First-principles data

At the PBEsol level, Mn<sub>2</sub>Fe<sub>2</sub>N (space group Pmma, No. 51) (remark: doubtful) shows a lattice constant a of 5.190 Å, a lattice constant b of 3.689 Å, a lattice constant c of 5.208 Å, a density of 7.846 g/cm³, a mean distance to the nearest neighbour of 1.988 Å and a shortest distance from Mn to its first shell of neighbours of 1.841 Å.
According to PBEsol, Co3Ir2Si10 (space group R-3m) has a lattice constant a of 3.827 Å, a lattice constant c of 48.07 Å, a density of 6.881 g/cm³, a mean distance to the nearest neighbour of 2.300 Å, a shortest distance from Ir to its first shell of neighbours of 2.417 Å and a longest distance from Ir to its first shell of neighbours of 2.521 Å.
Experiment gives unstrained K2CaC2O6 (bütschliite, R-3m) a density of 2.61 g/cm³ (X-ray density). Experiment gives unstrained K2CaC2O6 (R-3m) a = 5.382, c = 18.156 Å (diffraction). At the r2SCAN level, K<sub>2</sub>CaC<sub>2</sub>O<sub>6</sub> (space group R-3m, No. 166) ((0001) biaxial strain, ε = -1.5%) shows a lattice constant a of 5.315 Å, a lattice constant c of 18.30 Å, a density of 2.651 g/cm³, a mean distance to the nearest neighbour of 1.659 Å, a shortest distance from K to its first shell of neighbours of 2.802 Å and a longest distance from K to its first shell of neighbours of 2.903 Å.
At the r2SCAN level, ordered Ta<sub>0.5</sub>Nb<sub>0.5</sub>As<sub>0.5</sub>P<sub>0.5</sub> (space group Imm2, No. 44) shows a lattice constant a of 3.364 Å, a lattice constant b of 3.414 Å, a lattice constant c of 11.59 Å, a density of 9.476 g/cm³, a mean distance to the nearest neighbour of 2.557 Å and a shortest distance from Ta to its first shell of neighbours of 2.561 Å.
According to PBE, ordered HfNb<sub>0.5</sub>Ta<sub>0.5</sub>Si<sub>2</sub> (space group Pmmm, No. 47) (under an applied pressure of 12 GPa) has a lattice constant a of 3.660 Å, a lattice constant b of 4.537 Å, a lattice constant c of 7.473 Å, a density of 9.944 g/cm³, a mean distance to the nearest neighbour of 2.598 Å and a mean distance from the Nb site to its 12 nearest neighbours of 2.801 Å.
Experiment gives unstrained CuZr (amorphous, metallic glass) a density of 7.33 g/cm³. At the PBE level, CuZr (space group Cm) (+0.75% biaxial strain in the (001) plane) shows a lattice constant a of 6.574 Å, a lattice constant b of 8.348 Å, a lattice constant c of 5.299 Å, a density of 7.268 g/cm³, a mean distance to the nearest neighbour of 2.660 Å and a shortest distance from Zr to its first shell of neighbours of 2.696 Å.
At the r2SCAN+D3(BJ) level, WSTe (space group Pm, No. 6) shows a lattice constant a of 5.910 Å, a lattice constant b of 3.332 Å, a lattice constant c of 13.56 Å, a density of 8.541 g/cm³, a mean distance to the nearest neighbour of 2.536 Å and a β of the conventional cell of 90.27 °.
Measurements on LuNiBi (F-43m) find a = 6.34 Å (half-Heusler (MgAgAs type), single crystal, X-ray diffraction). At the PBEsol level, half-Heusler LuNiBi shows a lattice constant a of 6.304 Å, a density of 11.73 g/cm³, a mean distance to the nearest neighbour of 2.730 Å, a shortest distance from Lu to its first shell of neighbours of 2.730 Å and a longest distance from Lu to its first shell of neighbours of 2.730 Å.